DFT results

## Ca3Cd2Hg (space group P-3m1)
GGA-PBEsol results
calculated density: 5.716 g cm⁻³
mean nearest-neighbour distance: 3.227 Å
lattice parameter along the a axis: 5.306 Å
c-axis length: 6.501 Å
mean interatomic distance between mercury and its 8 nearest neighbouring atoms: 3.237 Å
mean interatomic distance between cadmium and its 8 nearest neighbouring atoms: 3.257 Å

## antifluorite dirubidium sulfide
r²SCAN results
volume: 39 A^3/atom
measured: volume = 37.31 Å³/atom (diffraction)